Simulation summary

Q: What does vdW-DF2 give for LaInTe2 in #160?
A: The lowest zone-center optical phonon frequency (negative if imaginary) is 42.45 cm-1.

Q: What does vdW-DF-C09 give for In5CoY in #123?
A: The E_form is -0.28 eV/atom.

Task: estimate the DFT (r2SCAN) result for monoclinic WZnO4.
Answer: cell parameter a 4.674 angstrom, cell length b 5.725 angstrom, cell parameter along the c axis 4.912 angstrom, calculated density 7.913 g cm⁻³, mean NN distance 1.868 angstrom and conventional unit-cell parameter β 90.57 °
As measured, it has a = 4.699, b = 5.729, c = 4.937 Å (single crystal, 293 K, single-crystal X-ray diffraction, on the paper's own axes) and a density of 7.87 g/cm³.

Q: What does HISS give for Hg6CdS7 in #160?
A: The volume per atom is 25.4 A^3/atom.